sodium azide (space group I4/mcm) | GGA-PBEsol | ΔEf: -0.13 eV atom⁻¹; vs measured: NaN3 (R-3m): formation enthalpy = 21 kJ/mol
tantalum ditelluride (space group R3m) | HSE | theoretical band gap: 0.00 eV; vs measured: TaTe2 (C2/m): band gap = 0 eV (metallic, no gap)